Computed values

| Formula | Space group | System | Theory | Result | lab value |
|---|---|---|---|---|---|
| ordered HgS₀.₅Se₀.₅ | P3m1, trigonal | (0001) biaxial strain, ε = +1.2% | PBE+D3(BJ) | strain-induced change in total energy 1.787 meV per atom; average in-plane stress (tensile positive) 0.903 GPa | - |
| wurtzite boron phosphide | P6₃mc, hexagonal | - | GGA-PBE | volume 11.7 Å^3/atom | BP (F-43m): volume = 11.77 Å³/atom (diffraction) |